First-principles data

[PBE] KCl: volume = 32.5 Å³/atom; vs expt.: volume 31.15 Å³/atom (diffraction)
[PBEsol] VNiAg (Imm2): volume = 13.2 Å³/atom
[PBE] Pb₂SbTaO₆ (P4/mmm, tetragonal), at 8 gigapascals: volume = 13.9 Å³/atom
[PBE+D3(BJ)] WMo₃Te₈ (Pm, monoclinic), -0.5% [010] uniaxial strain: volume = 24.3 Å³/atom
[PBE] Ti₂Ni₂GeSi₃ (Pm, monoclinic), biaxially strained by +2% in the (001) plane: volume = 14.4 Å³/atom
[PBE] Ge: volume = 23.8 Å³/atom; vs expt.: volume 22.63 Å³/atom (diffraction)
[PBEsol] CrZnSe₂ (P3m1, trigonal): volume = 22.8 Å³/atom
[PBEsol] ZnGePSb (I2₁2₁2₁, orthorhombic): volume = 23.6 Å³/atom